DFT results

HSE06@PBE run on AgAsHgS3 (Cc), (001)-plane biaxial strain: +0.5% finished: calculated bandgap energy = 2.02 eV; vs observed: unstrained AgAsHgS3 (Cc): band gap 1.9 eV (powder)
PBEsol run on AlGa2N3 (Cc) finished: calculated bandgap energy = 2.47 eV; vs observed: AlGa2N3 (alloy, P63mc): band gap 4.09 eV (film, photoluminescence peak)